First-principles data

formula & space group & case & method & volume [Å³/atom] & experimental value \\
\hline
BiSbSSe2 & P3m1 & - & optPBE-vdW & 29.0 & - \\
Al$_4$RuTi & Amm2 & - & SevenNet-l3i5 (machine-learned potential) & 15.1 & - \\
rock-salt CdS & Fm-3m & +4.5% uniaxial strain along [001] & vdW-DF-C09 & 20.5 & unstrained CdS (F-43m): volume 24.81 Å³/atom (diffraction) \\
ordered Mg$_{0.75}$Zn$_{0.25}$O & Pmm2 & P = 4 GPa & PBEsol & 10.8 & - \\
Mo2Si3C5 & R3m & - & r2SCAN & 11.4 & - \\
Mg$_2$BaSi$_2$ & I4/mmm & - & SevenNet-l3i5 (machine-learned potential) & 24.1 & volume 23.98 Å³/atom (diffraction) \\
β1-AlCu$_3$ & - & ε_[111] = +1.5%, uniaxial & HSE06 & 12.6 & - \\
PdBaH$_6$ & R$\bar{3}$m & - & PBEsol & 11.3 & - \\